We ran Stillinger-Weber (force field) on 4H-ZnSe in No. 186 (+2.4% biaxial strain parallel to (0001)) and found that its volume is 23 Å³/atom. When unstrained ZnSe (F-43m) is measured, the volume is 22.76 Å³/atom (diffraction).
We ran DFT-r2SCAN on zircon-type ZrSiO₄ (uniaxially strained by -3% along [110]) and found that its volume is 11 Å³/atom. As measured, unstrained ZrSiO4 (I41/amd) has a volume of 10.93 Å³/atom (diffraction).
When SrHF in No. 216 (constrained to the BaHF lattice) is calculated with DFT-PBEsol, the lowest optical phonon at the zone centre (negative if imaginary) is 109.5 cm⁻¹, the mean electronic relative permittivity is 2.687, the long-wavelength refractive index (mean over directions) is 1.639 and the birefringence (extraordinary less ordinary index) is 0.000.
We ran MACE-MPA-0 (machine-learned potential) on Ni2AlSb in P4mm (-3% biaxial strain in the (100) plane) and found that its volume is 15 Å³/atom.
When ordered Cd₀.₅Hg₀.₅S₀.₅Se₀.₅ in No. 160 (uniaxially strained by +0.8% along [0001]) is calculated with DFT-PBEsol, the energy relative to the unstrained cell is 0.334 meV/atom and the uniaxial stress, positive in tension is 0.502 GPa.
We ran LAK on Zn in Fm-3m (remark: doubtful) and found that its density of states at the Fermi level is 0.318 states/eV per atom and its mean Fermi velocity is 13.51 10⁵ m/s.
When Ga₃PAs₂ in No. 9 (+2.25% biaxial strain parallel to (010)) is calculated with GFN1-xTB (tight binding), the energy relative to the unstrained cell is 8.614 meV/atom and the mean in-plane stress, positive in tension is 2.578 GPa.
We ran DFT-PBEsol on Hf₄CN₃ in No. 47 (P = 3 GPa) and found that its lattice constant a is 3.195 Å, its lattice constant b is 4.506 Å, its lattice constant c is 12.77 Å, its density is 13.87 g/cm³, its mean distance to the nearest neighbour is 2.246 Å and its mean distance from the Hf site to its 6 nearest neighbours is 2.257 Å.
When hcp Ag in P63/mmc (-0.5% uniaxial strain along [0001]) is calculated with DFT-PBE, the lowest optical phonon at the zone centre (negative if imaginary) is 67.55 cm⁻¹.
We ran SevenNet-l3i5+D3(BJ) (machine-learned potential) on ordered Sn₀.₅Si₀.₅O₂ in No. 3 and found that its lowest optical phonon at the zone centre (negative if imaginary) is 38.68 cm⁻¹.
When In₃GaBN₅ in No. 160 is calculated with PET-OMat-S (machine-learned potential), the energy of formation is 0.1 eV/atom.
When chalcopyrite CuGaSe2 in I-42d is calculated with DFT-PBEsol, the volume is 21 Å³/atom. As measured, it has a volume of 21.76 Å³/atom (293 K, diffraction).
When Cd₃SeTe₂ in No. 156 is calculated with DFT-PBEsol, the energy of formation is -0.4 eV/atom.
When ordered Ba₀.₅Sr₀.₅ZrO₃ in No. 123 (P = 3 GPa) is calculated with HSE06@PBE, the calculated smallest direct gap is 5.465 eV.
When In₃PAs₂ in No. 25 (-2% biaxial strain parallel to (001)) is calculated with GFN1-xTB (tight binding), the volume is 27 Å³/atom.
When Al2PSb in R3m (at 6 GPa) is calculated with DFT-r2SCAN, the lowest optical phonon at the zone centre (negative if imaginary) is 69.37 cm⁻¹.
When Cu3Au-type Ni₃Mn is calculated with DFT-r2SCAN, the bulk modulus is 186 GPa.
When InGa3Sb2N6 in P3m1 is calculated with DFT (LDA) (remark: doubtful: it includes the strain energy of another functional's geometry), the energy of formation is -0.1 eV/atom.
We ran DFT-PBEsol on ordered In₀.₅Sc₀.₅N in No. 156 and found that its density is 5.274 g/cm³, its mean distance to the nearest neighbour is 2.111 Å, its lattice constant a is 3.535 Å, its lattice constant c is 5.463 Å and its mean distance from the Sc site to its 4 nearest neighbours is 2.103 Å.
We ran DFT-PBE on Hf₂Ge in No. 140 (+2% biaxial strain parallel to (001)) and found that its lattice constant a is 6.764 Å, its lattice constant c is 5.257 Å, its density is 11.86 g/cm³, its mean distance to the nearest neighbour is 2.794 Å, its shortest distance from Hf to its first shell of neighbours is 2.877 Å and its longest distance from Hf to its first shell of neighbours is 3.619 Å. Experimentally, unstrained Hf2Ge (CuAl2 type, I4/mcm) has a = 6.58, c = 5.37 Å.
When Al₇PAs₆ in No. 44 (-0.5% biaxial strain parallel to (001)) is calculated with DFT-PBE, the lattice constant a is 4.015 Å, the lattice constant b is 28.09 Å, the lattice constant c is 5.725 Å, the density is 3.443 g/cm³, the mean distance to the nearest neighbour is 2.452 Å and the shortest distance from As to its first shell of neighbours is 2.470 Å.
When La2ZnSiO6 in P4/mmm is calculated with DFT-PBE, the calculated band gap is 0.9 eV.
When HfGeO₄ in No. 119 (constrained to the HfTiO₄ lattice) is calculated with DFT-PBEsol, the mean electron mass is 0.50 m_e.
We ran DFT-r2SCAN on ordered Sn₀.₅Ge₀.₂₅Si₀.₂₅ in No. 115 and found that its lattice constant a is 4.292 Å, its lattice constant c is 6.068 Å, its density is 5.023 g/cm³ and its mean distance to the nearest neighbour is 2.621 Å.
We ran vdW-DF-cx on HfTi₂MoN₄ in No. 156 (P = 6 GPa) and found that its volume is 10 Å³/atom.
We ran HSE06@PBE on GaAl₂As₃ in No. 119 and found that its calculated smallest direct gap is 1.806 eV.
When ordered W₀.₅Mo₀.₅O₃ in No. 38 (uniaxially strained by -1.5% along [010]) is calculated with DFT-PBE, the lowest optical phonon at the zone centre (negative if imaginary) is 15.87 cm⁻¹, the mean electronic relative permittivity is 5.805 and the long-wavelength refractive index (mean over directions) is 2.409.
We ran rev-vdW-DF2 on CrS₂ in No. 227 (R3̄m starting geometry) and found that its volume is 17 Å³/atom.
We ran DFT-PBE on NiRu in No. 123 and found that its density is 10.72 g/cm³, its mean distance to the nearest neighbour is 2.589 Å, its lattice constant a is 2.589 Å, its lattice constant c is 3.693 Å and its mean distance from the Ru site to its 12 nearest neighbours is 2.597 Å.
When Hg2H in P-3m1 is calculated with DFT (LDA), the volume is 16 Å³/atom.
When niccolite (NiAs) (P = 2.5 GPa) is calculated with PET-MAD-S 1.6 (machine-learned potential), the volume is 14 Å³/atom. In the lab, NiAs (P63/mmc) at ambient pressure shows a volume of 14.07 Å³/atom (diffraction).
When Ga3ScO6 in Cm (-1.2% biaxial strain in the (001) plane) is calculated with DFT-PBEsol, the longest distance from Ga to its first shell of neighbours is 2.084 Å and the strain normal to the (001) plane is 0.824 %.